At the PBEsol level, H2TcTi2 in No. 139 shows a magnetic moment of 0.00 μB/atom.
According to r2SCAN, CaLiSb in No. 189 has a computed band gap of 1.30 eV.
According to r2SCAN, argentic oxide in No. 142 has a volume of 13.1 Å³/atom. Experimentally, AgO (C2/c) has a volume of 13.33 Å³/atom (diffraction).
At the r2SCAN level, BaGe2Pt in No. 63 shows a volume of 23.4 Å³/atom.
According to linear response in PBEsol, LiSn2Se3 in Immm has an electron-phonon coupling λ of 1.02.
According to r2SCAN, C2TaZr in No. 166 has a volume of 12.0 Å³/atom.
At the r2SCAN level, Li2SiZn in No. 194 shows a formation energy of -0.32 eV/atom.
According to r2SCAN, B2K3O12Ta3 in No. 189 has a static dielectric constant of 41.1.